Simulation summary

| Formula | Symmetry | System | Functional | Remark | Result | expt. |
|---|---|---|---|---|---|---|
| AgCuAl₂ | P2/m, #10 | under biaxial strain of -2.4% in the (001) plane | rev-vdW-DF2 | - | average volume per atom 15.0 A^3/atom | - |
| L10 TaIr | - | - | PET-OMat-S (machine-learned potential) | without LO-TO splitting | highest-frequency Γ mode without LO–TO splitting 166 cm-1 | - |
| LaPbAlNbO6 | F-43m | - | LDA | - | formation energy per atom -2.91 eV per atom | - |
| B₆P₅N | Cm, #8 | - | r²SCAN+rVV10 | - | directional harmonic mean hole mass ⟨1/m_h*⟩⁻¹ 0.298 mₑ | - |
| CuP₂ | P2₁/c, #14 | +2.4% [010] uniaxial strain | r²SCAN | without LO-TO splitting | highest-frequency Γ mode without LO–TO splitting 485 cm-1 | CuP2 (monoclinic, P21/c): highest zone-centre phonon = 496 cm⁻¹ (film, 300 K, Raman) |
| MgTb2Mn2 | P4/mbm | - | PBE | - | formation energy per atom 0.12 eV per atom | - |
| Si₃Ge | P4̄m2, #115 | - | MACE-MPA-0 (machine-learned potential) | - | second-order elastic constant C44 59.33 GPa; isotropic Poisson ratio (VRH) 0.260; H_V (empirical estimate) 6.898 GPa; longitudinal wave speed c_L in a polycrystal 6.750 km/s; polycrystalline shear wave velocity 3.844 km/s; Debye temperature Θ_D from the average sound velocity 460.6 K | - |
| OsGe | P2₁3, #198 | at the lattice parameters of OsSi | r²SCAN | - | softest optical mode frequency at q = 0 (negative if unstable) 107.5 cm-1 | - |
| Hf2VN3 | I4/mmm | - | PET-OMat-S (machine-learned potential) | without LO-TO splitting | highest-frequency Γ mode without LO–TO splitting 655 cm-1 | - |
| SnO₂ | Fd3̄m, #227 | - | PBE | - | average volume per atom 29.7 A^3/atom | SnO2 (P42/mnm): volume = 11.91 Å³/atom (diffraction) |
| CoPtNi₆ | P4/mmm, #123 | - | EAM (force field) | - | softest optical mode frequency at q = 0 (negative if unstable) 114.7 cm-1 | - |
| Li2IrFeO4 | R-3m | - | MACE-MPA-0 (machine-learned potential) | without LO-TO splitting | highest-frequency Γ mode without LO–TO splitting 541 cm-1 | - |
| 10H-ZnS | P6₃mc, #186 | - | HSE06@PBE | - | computed energy gap 3.18 eV | ZnS (sphalerite, F-43m): band gap = 3.6 eV |
| Li₄SrSe₂I₂ | P4/mmm, #123 | - | PBE0@PBE | - | computed energy gap 3.86 eV | - |
| ferroelectric NaNO₂ | - | - | HSE06@PBE | - | computed minimum direct band gap 4.625 eV | optical gap = 3.22 eV (77 K, optical absorption onset) |
| Ba₂CaSn₃O₉ | Cmmm, #65 | - | MACE-MPA-0 (machine-learned potential) | - | softest optical mode frequency at q = 0 (negative if unstable) -125.9 cm-1 | - |
| PtNiCu2 | R3m | - | MACE-MPA-0 (machine-learned potential) | - | softest optical mode frequency at q = 0 (negative if unstable) 67.39 cm-1 | - |
| B11 TiCu | - | under biaxial strain of +0.5% in the (100) plane | WC | - | total density of states (TDOS) at E_F 0.622 states/eV per atom; ⟨v_F⟩ 3.921 10⁵ m/s | - |
| NbCrAlC | P6₃mc, #186 | - | PET-OMat-S (machine-learned potential) | - | second-order elastic constant C44 123.3 GPa; isotropic Poisson ratio (VRH) 0.224; longitudinal wave speed c_L in a polycrystal 7.124 km/s; polycrystalline shear wave velocity 4.249 km/s; Debye temperature Θ_D from the average sound velocity 594.0 K | - |
| Sn₃Si₇ | R3m, #160 | (0001) biaxial strain, ε_∥ = -2.4%, ε_⊥ = 0 | GFN1-xTB (tight binding) | - | energy difference ΔE with respect to the unstrained lattice 15.46 meV atom⁻¹; average in-plane normal stress (+ tensile, − compressive) -4.415 GPa | - |
| InScO3 | P63/mmc | - | LDA | - | computed energy gap 2.46 eV | - |
| SnSi₂ | I4̄m2, #119 | under biaxial strain of +1.6% in the (110) plane | GFN1-xTB (tight binding) | - | average volume per atom 25.5 A^3/atom | - |
| HfZrO₄ | P4̄m2, #115 | under biaxial strain of -3% in the (001) plane | PET-OMat-S (machine-learned potential) | - | energy difference ΔE with respect to the unstrained lattice 36.92 meV atom⁻¹; average in-plane normal stress (+ tensile, − compressive) -17.95 GPa | - |
| Co2PtNi2 | R3m | - | PET-OMat-S (machine-learned potential) | without LO-TO splitting | highest-frequency Γ mode without LO–TO splitting 275 cm-1 | - |